HSE06+D3 gives monoclinic LiAlSi2O6 in C2/c a calculated least direct gap of 7.84 eV. HSE06 with spin-orbit coupling predicts that orthorhombic strontium thiogallate (SrGa2S4) in Fddd (structure from r2SCAN relaxation) has a calculated least direct gap of 3.99 eV. G0W0 from r2SCAN, plus r2SCAN's shift by spin-orbit coupling predicts that Cs2ZnGe3Se8 in P212121 (on the r2SCAN+rVV10 structure) has a calculated least direct gap of 2.81 eV. In the lab, Cs2ZnGe3Se8 (P212121) shows a band gap of 2.31 eV (orthorhombic). BLYP predicts that calcite-type ferric borate in R-3c has a calculated least direct gap of 0.74 eV. r2SCAN0 gives CuAlTe2 in I-42d (on the r2SCAN+rVV10 structure) a calculated least direct gap of 3.14 eV. Experimentally, it has a band gap of 2.06 eV (approximate). PBE0 predicts that Ba2BiInS5 in Cmc21 has a calculated least direct gap of 3.48 eV. rVV10 gives orthorhombic K3Cu3Th2S7 in Cmcm a calculated least direct gap of 1.35 eV. In experiments on it, the optical gap is 2.49 eV (at an unstated temperature, by optical spectroscopy). r2SCANh gives beta-GeS2 in P21/c (on the r2SCAN+rVV10 structure) a calculated least direct gap of 3.40 eV. hybrid DFT (HSE06) predicts that tetragonal K2Ce(PO4)2 in I41/amd (structure from r2SCAN relaxation) has a calculated least direct gap of 3.16 eV. Experiment gives K2Ce(PO4)2 (P21/c) a band gap of 2.46 eV (optical absorption). DFT (r2SCAN) gives cubic cadmium(II) fluoride a calculated least direct gap of 4.25 eV. Measurements on it find a smallest direct gap of 8.4 eV. AM05 predicts that orthoferrite SmFeO3 (remark: 4f levels left out) has a calculated least direct gap of 0.38 eV. Measurements on SmFeO3 (Pnma) find an optical gap of 2.06 eV. hybrid DFT (HSE06) gives orthorhombic Na2Ga2GeS6 in Fdd2 (structure from r2SCAN relaxation) a calculated least direct gap of 3.86 eV. As measured, it has a band gap of 3.29 eV (orthorhombic).